Rb9O2 (P21/m): theory against experiment

Volume: calculated: r2SCAN+rVV10 59.53 Å³/atom | lab: 60.22 Å³/atom (diffraction)
Density: calculated: r2SCAN+rVV10 2.03 g/cm³ | lab: 2.009 g/cm³ (single crystal)